Calculated properties

According to PBE, Ga2NP (R3m) (at 3 GPa) has a dilatation ΔV/V of -2.796 %.
At the PBE level, rock-salt PbTe (Fm-3m) shows an atomic volume of 35 Å³/atom. When it is measured, the volume is 33.90 Å³/atom (diffraction).
According to PBEsol, Ga3AlP4 (No. 160) (+2.25% shear strain between [1-100] and [11-20]) has a mean NN distance of 2.349 Å, a shortest P nearest-neighbour distance of 2.347 Å and a longest P–neighbour distance in the first coordination sphere of 2.368 Å.
At the GW (G₀W₀@PBE) level, MoTeSe (No. 160) (+3% biaxial strain in the (0001) plane) shows a calculated bandgap energy of 0.7 eV.
At the r2SCAN level, Au2AgSn (P-6m2) (+0.8% biaxial strain in the (0001) plane) shows an out-of-plane strain normal to (0001) of -0.860 %.
According to PBE, BaNi2As2 (No. 12) has an a-axis length of 12.44 Å, a lattice constant b of 4.167 Å, a c-axis lattice parameter of 4.182 Å, a mass density of 6.564 g/cm3, a mean NN distance of 2.572 Å and a conventional unit-cell parameter β of 109.2 °.
At the r2SCAN level, SnSi2 (No. 139) shows an atomic volume of 20 Å³/atom.
At the r2SCAN level, PbSi3C2Ge2 (No. 156) (at 12 GPa) shows a density of electronic states g(E) within roughly 0.2 eV on either side of the Fermi level of 0.170 states/eV per atom.